Br1 N1 Tl1 (space group P2₁/c, no. 14) by HSE06 => theoretical band gap 3.74 eV
Fe1 O6 Pa1 Ra2 (space group Fm-3m, no. 225) by HSE06 => theoretical band gap 3.51 eV
Ca1 Fe1 O1 S1 (space group P6₃mc, no. 186) by HSE06 => theoretical band gap 2.56 eV [measured: band gap = 1.43 eV (polar hexagonal layered, CaZnOS type, powder, diffuse reflectance UV-visible spectroscopy)]
Hg1 K2 S2 (space group Pbcm, no. 57) by HSE06 => theoretical band gap 3.20 eV
C3 Cr4 P3 V2 (space group C2/c, no. 15) by r2SCAN => theoretical band gap 0.00 eV
Co1 Ga1 Hf1 Ni1 (space group F-43m, no. 216) by r2SCAN => theoretical band gap 0.00 eV
C₁₇H₁₄O₃S (space group P-1, no. 2) by r²SCAN+rVV10 => theoretical band gap 3.13 eV
Na2TmYTe4 (space group P2/m) by HSE06 (remark: 4f levels left out) => theoretical band gap 1.83 eV
Cu1 Pd1 Sc1 Sn1 (space group F-43m, no. 216) by HSE06 => theoretical band gap 0.00 eV
C8H9NO6 (space group Pc) by HSE06 => theoretical band gap 4.06 eV
B10 Ca1 H4 Li4 O20 (space group Pnc2, no. 30) by HSE06 => theoretical band gap 6.85 eV
In3 Sc3 Te8 U1 (space group R-3m, no. 166) by HSE06 => theoretical band gap 0.00 eV